Simulation summary

| compound | symmetry | system | method | average volume per atom [Å³ per atom] | experiment |
|---|---|---|---|---|---|
| Mg3CdZn4O8 | Pm, monoclinic | -2% uniaxial strain along [001] | PBEsol | 12.3 | - |
| Pb2SSe | R-3m, rhombohedral | - | PET-OMAD-S (machine-learned potential) | 27.1 | - |
| Li2TiMoO6 | R3, rhombohedral | - | AM05 | 10.6 | - |
| SnGe3Se4 | Pm, monoclinic | - | SevenNet-l3i5 (machine-learned potential) | 25.3 | - |
| Ta2C | R-3m, rhombohedral | - | r2SCAN | 13.9 | Ta2C (P-3m1): volume 13.77 Å³/atom (293 K, diffraction) |
| ZnMn3S4 | P-3m1 | at 1.5 GPa | PBE | 16.3 | - |
| Rh2Cu | I4/mcm, tetragonal | +1% biaxial strain in the (100) plane | PBE | 13.9 | - |
| Li2TlSe2 | I4/mmm | - | PBEsol | 21.2 | - |
| InGaN2 | P-4m2 | - | r2SCAN | 13.4 | - |
| hexagonal CdTe | - | - | LDA | 33.6 | CdTe (F-43m): volume 34.01 Å³/atom (diffraction) |
| γ-Si3N4 | - | +1.5% biaxial strain in the (001) plane | PBEsol | 8.4 | unstrained Si3N4 (P63/m): volume 10.39 Å³/atom (150 K, diffraction) |
| HfSSe | R3m, rhombohedral | +2.4% uniaxial strain along [1-100] | r2SCAN+D3(BJ) | 23.8 | - |
| In2PSb | R3m, rhombohedral | -1.2% uniaxial strain along [1-100] | PBE | 31.1 | - |
| rhombohedral KNbO3 | - | -2% uniaxial strain along [0001] | LDA | 12.2 | unstrained KNbO3 (P4mm): volume 12.98 Å³/atom (diffraction) |
| Ca2HfMnBi4 | P-4m2, tetragonal | +1.5% biaxial strain in the (001) plane | SevenNet-0 (machine-learned potential) | 29.3 | - |
| In3AlP4 | I-42m | - | PET-OMat-S (machine-learned potential) | 24.8 | - |
| LiFeAs2O7 | C2, monoclinic | - | MACE-MPA-0 (machine-learned potential) | 12.3 | - |
| InI | Cmcm | -1.6% uniaxial strain along [010] | r2SCAN | 37.5 | unstrained InI (Cmcm): volume 37.20 Å³/atom (diffraction) |
| ZrCo3B4 | P63/m, hexagonal | - | PBE | 9.2 | - |
| RbLaS2 | R-3m, rhombohedral | +0.8% uniaxial strain along [0001] | PBE+D3(BJ) | 30.3 | unstrained RbLaS2 (R-3m): volume 30.54 Å³/atom (293 K, diffraction) |
| PbCdSSe | R3m | at 2 GPa | PET-OMat-S (machine-learned potential) | 24.4 | - |
| Li2OsFeN6 | R-3, rhombohedral | at 16 GPa | MACE-MPA-0 (machine-learned potential) | 8.8 | - |
| Ge3C5 | Cm, monoclinic | at 3 GPa | GFN1-xTB (tight binding) | 12.7 | - |
| Ga3AlP4 | R3m, rhombohedral | - | PBE | 21.2 | - |